Simulation summary

rock-salt CdS, +2% (001) biaxial strain; LDA; calculated energy band gap 0.00 eV [lab value: unstrained CdS (P63mc): band gap = 2.42 eV]
Cd5S2Se2Te [Imm2]; r²SCAN; calculated energy band gap 0.92 eV
Nb1 S8 W3 [R-3m]; BEEF-vdW; calculated energy band gap 0.00 eV
Fe1 Ga2 Si1 [P6_3/mmc]; HISS; calculated energy band gap 0.00 eV
Ag2 Be1 Se4 Sn1 [I-42m], constrained to the BeAg2SnS4 lattice; MS0; calculated energy band gap 0.18 eV
MgZnPb2Br8 [C2/m]; optB88-vdW; calculated energy band gap 2.61 eV
Ir1 Mo2 [I4/mmm]; PBEsol; calculated energy band gap 0.00 eV
Rh2 Ru1 Zn1 [P4/mmm]; HSE12s; calculated energy band gap 0.00 eV
15R-ZnS [R3m], uniaxial strain ε = +2.4% along [11-20]; HSE12s; calculated energy band gap 3.51 eV [lab value: unstrained ZnS (β (cubic)): band gap = 3.6 eV (direct)]
Ga1 In1 Se1 Te1 [P3m1], -1% (0001) biaxial strain; DD-r²SCANH+SOC; calculated energy band gap 0.98 eV
Cl6 Cu2 In1 Tl1 [R-3], at a pressure of 2 GPa; SCAN0; calculated energy band gap 4.10 eV
Mg1 O6 Se1 Sn1 [P312]; HSE06; calculated energy band gap 3.70 eV